DFT results

Si3H3OBr7·2H2O in P1, triclinic, spin-paired calculation
functional: r²SCAN+D4
cell volume per atom: 20.9 A^3/atom

V2Re3Ru2Al3 in R-3m, no spin
functional: DFT (r2SCAN)
modulus of rigidity (G): 109 GPa
Young modulus: 286 GPa

LaPd2Al3 in P6/mmm
functional: DFT-PBEsol
formation enthalpy: -0.84 eV per atom

vanadium dioxide in Pca21, orthorhombic
functional: PBE+U
formation enthalpy: -2.44 eV per atom
lab value: VO2 (P21/c): formation enthalpy -738 kJ/mol (298 K)

Tl3Cl5 in P-42m
functional: hybrid DFT (HSE06)
calculated smallest direct gap: 2.57 eV

Ca3Pb3Ir2O12 in P1, triclinic
functional: DFT (r2SCAN)
crystal density: 8.06 g/cm3
formation energy ΔE_cp relative to the most competing phases: 35 meV per atom
cohesive energy: 4.88 eV per atom
DOS at the Fermi level: 0.03 per eV per atom

Hf3NbTe2 in P4mm
functional: r²SCAN+D4
cell volume per atom: 24.1 A^3/atom

RbCa2InI6 in Pmn21
functional: r²SCAN+rVV10
formation enthalpy: -1.54 eV per atom

BaFeH8 in I41/amd, tetragonal, spin-paired calculation
functional: DFT (r2SCAN)
crystal density: 3.36 g/cm3
cohesive energy: 2.70 eV per atom

CuMnInSe3 in Cm, monoclinic
functional: DFT (r2SCAN)
net spin moment: 0.00 μ_B/atom

iron(II) oxide in P4/nmm, tetragonal
functional: r²SCAN+rVV10
highest magnetic moment on any atom: 3.46 μ_B
magnetic polarization J: 0.00 T
spin polarization ratio at the Fermi energy (absolute value): 0.0 %
energy change from FM to the most stable non-FM ordering: -23 meV per magnetic atom
lab value: FeO (Fm-3m): ordered moment 4.03 μB (for Fe, for the composition Fe₀.₉₉O, at 8 K, by neutron diffraction, on a powder)

AuCu3-type YSn3 in Pm-3m
functional: DFT-PBE
crystal density: 7.01 g/cm3
formation energy ΔE_cp relative to the most competing phases: 34 meV per atom
cohesive energy: 3.85 eV per atom
DOS at the Fermi level: 0.63 per eV per atom